First-principles data

chalcopyrite copper gallium selenide was studied in PBEsol, where its average volume per atom equals 21.5 Å^3/atom. In experiments on it, the volume is 21.76 Å³/atom (293 K, diffraction).
Within r2SCAN, Mo6B3C in Amm2 (ε_biax = -1% in the (001) plane) is found to have a lowest zone-center optical phonon frequency (negative if imaginary) of 132.6 1/cm.